Calculated properties

crystal; symmetry; system; functional; remark; result; lab value
cadmium pyroborate; #2; +1.5% isotropic strain within the (010) plane; DFT (PBE); -; cell volume per atom 12.4 Å³/atom; unstrained Cd2B2O5 (P-1): volume 11.68 Å³/atom (293 K, diffraction)
ordered WS0.5Se1.5; #156; (0001) plane strained biaxially by +1.5%, remaining dimensions unchanged; PBE+D3(BJ); -; calculated electronic band gap 0.79 eV; -
PtCu4; #166; +1% isotropic strain within the (0001) plane; r2SCAN meta-GGA; -; "density of states N(E) averaged over approximately EF ± 0.2 eV 0.328 states/eV per atom; elastic strain energy 2.625 meV atom⁻¹; average in-plane stress (tensile positive) 3.380 GPa"; -
ordered Sn0.25Ge0.75Te; #8; +1.2% isotropic strain within the (001) plane; SCAN; doubtful; direction-averaged hole mass mh (harmonic mean) 0.077 m₀; -